First-principles data

PET-OMat-S+D3(BJ) (machine-learned potential) gives BN in F-43m (-1.5% uniaxial strain along [111]) a strain energy Es of 4.293 meV atom⁻¹ and a uniaxial stress σ (positive in tension) of -15.27 GPa.
HSE06 gives tetragonal AgSrSi3 in I4mm, tetragonal (+2.4% biaxial strain in the (110) plane) a lowest q = 0 optical phonon frequency ν_opt (minus sign if imaginary) of 83.04 cm⁻¹.
rev-vdW-DF2 gives rhombohedral RuNb3Ti in R3m, rhombohedral a volume of 16.7 Å3/atom.
r2SCAN predicts that Rh2PdZn3 in P4/mmm (+0.5% biaxial strain in the (100) plane) (remark: without LO-TO splitting) has a top zone-centre optical mode of 225 cm⁻¹.
r2SCAN gives Sr2IrPtCN in F222 an electronic DOS in a window of about ±0.4 eV centered on the Fermi energy of 0.298 states/eV per atom and a highest Gamma-point phonon wavenumber of the calculated cell of 970.2 cm⁻¹.
HSE06 predicts that Pb6CdTe7 in I4/mmm has a calculated band gap Eg of 0.89 eV.
r2SCAN+D3(BJ) predicts that orthorhombic InAsS3 in Cmc21, orthorhombic has a lowest q = 0 optical phonon frequency ν_opt (minus sign if imaginary) of 11.98 cm⁻¹.
AM05 predicts that rhombohedral CdSe in R3m, rhombohedral has a calculated band gap Eg of 0.60 eV. Experiment gives CdSe (hexagonal, P63mc) a band gap of 1.74 eV.
rigid-ion Morse (force field) predicts that rock-salt ZnO in Fm-3m, cubic (-1% uniaxial strain along [001]) has a lowest q = 0 optical phonon frequency ν_opt (minus sign if imaginary) of 319.2 cm⁻¹.
LDA predicts that cubic AlCoRuHf in F-43m, cubic (remark: without LO-TO splitting) has a top zone-centre optical mode of 311 cm⁻¹.
PBEsol gives tetragonal Pd5YTe in P4/mmm, tetragonal a calculated band gap Eg of 0.00 eV.
HISS gives orthorhombic Pd2Co3La in Cmmm, orthorhombic (-3% uniaxial strain along [010]) a calculated band gap Eg of 0.00 eV.
TASK gives Sr3In2As4 in C2/m a calculated minimum direct band gap of 1.185 eV.
PET-MAD-S 1.6 (machine-learned potential) gives orthorhombic Al4CuPtZr2 in Amm2, orthorhombic an enthalpy of formation of -0.72 eV/atom.
B1WC predicts that InAlP2 in Pmm2 has a calculated band gap Eg of 2.25 eV. Experiment gives Al0.5In0.5P (alloy, F-43m) a smallest direct gap of 2.69 eV (film, 5 K).
r2SCAN gives CaMn2As2 in P-3m1 (remark: not the ground state) a calculated band gap Eg of 0.00 eV.